Task: estimate the SevenNet-0 (machine-learned potential) result for monoclinic indium gallium niobium oxide (InGaNb$_2$O$_8$) in No. 3.
Answer: volume per atom 11.9 Å³ per atom

Q: What does SevenNet-0 (machine-learned potential) give for monoclinic intermetallic Co$_2$Pd$_2$Ni$_5$ in No. 12?
A: The volume per atom is 12.0 Å³ per atom.

Task: estimate the r²SCAN result for cubic SnSO in No. 198.
Answer: volume per atom 15.7 Å³ per atom

Task: estimate the r²SCAN result for rhombohedral lithium tin sulfide (LiSnS$_2$) in No. 166.
Answer: volume per atom 19.4 Å³ per atom

Q: What does PET-OMat-S (machine-learned potential) give for orthorhombic indium gallium antimonide (In$_2$GaSb$_3$) in No. 44?
A: The volume per atom is 34.3 Å³ per atom.

Q: What does HSE06+D3 give for Na2H6PtO6 in P-3?
A: The volume per atom is 8.8 Å³ per atom.
In experiments on Na2H6PtO6 (P-3), the volume is 9.33 Å³/atom (diffraction).

Task: estimate the r²SCAN result for orthorhombic NaCuCd$_4$In$_2$S$_8$ in No. 38.
Answer: volume per atom 24.6 Å³ per atom

Task: estimate the r²SCAN result for trigonal In$_3$AlAs$_2$Sb$_2$ in No. 156.
Answer: volume per atom 30.3 Å³ per atom

Task: estimate the r²SCAN+D3(BJ) result for rhombohedral intermetallic Al$_2$MoW$_4$ in No. 166.
Answer: volume per atom 15.4 Å³ per atom

Task: estimate the GGA-PBEsol result for trigonal intermetallic CoPdNi$_2$ in No. 156.
Answer: volume per atom 11.7 Å³ per atom

Task: estimate the MACE-MPA-0 (machine-learned potential) result for trigonal TaNbCN in No. 156.
Answer: volume per atom 11.3 Å³ per atom

Task: estimate the PET-OMAD-S (machine-learned potential) result for tetragonal intermetallic Zr$_4$Ru in No. 87.
Answer: volume per atom 19.9 Å³ per atom

Task: estimate the r²SCAN result for MnCoPd2Ni8 in I4mm.
Answer: volume per atom 11.6 Å³ per atom

Task: estimate the PET-OMat-S (machine-learned potential) result for tetragonal silver silicide (Ag$_4$Si) in No. 114.
Answer: volume per atom 17.8 Å³ per atom

Task: estimate the GGA-PBEsol result for In4Bi in C2/m.
Answer: volume per atom 27.0 Å³ per atom

Task: estimate the r²SCAN result for γ′-TiNi$_3$.
Answer: volume per atom 11.4 Å³ per atom
Experiment gives TiNi3 (P63/mmc) a volume of 11.67 Å³/atom (diffraction).

Task: estimate the HSEsol result for BaSrIrBiO6 in P1.
Answer: volume per atom 14.4 Å³ per atom

Task: estimate the PET-OMat-S (machine-learned potential) result for monoclinic intermetallic Cs$_3$RbCd$_2$Pb$_2$ in No. 6.
Answer: volume per atom 49.2 Å³ per atom

Task: estimate the r²SCAN+D3(BJ) result for monoclinic Hf$_2$SnS$_2$Se$_4$ in No. 8.
Answer: volume per atom 24.4 Å³ per atom

Task: estimate the r²SCAN result for monoclinic In$_3$Ga$_3$N$_5$As in No. 8.
Answer: volume per atom 15.2 Å³ per atom

Q: What does MACE-MPA-0 (machine-learned potential) give for monoclinic zirconium tetrafluoride in No. 14?
A: The volume per atom is 12.7 Å³ per atom.
When ZrF4 (P42/m) is measured, the volume is 12.04 Å³/atom (293 K, diffraction).

Task: estimate the PET-OMat-S (machine-learned potential) result for ScZn4Ga2 in P2/m.
Answer: volume per atom 16.7 Å³ per atom

Task: estimate the r²SCAN+rVV10 result for tetragonal intermetallic AgZnGa in No. 107.
Answer: volume per atom 16.0 Å³ per atom

Q: What does r²SCAN give for orthorhombic intermetallic SrPd$_2$In in No. 59?
A: The volume per atom is 23.9 Å³ per atom.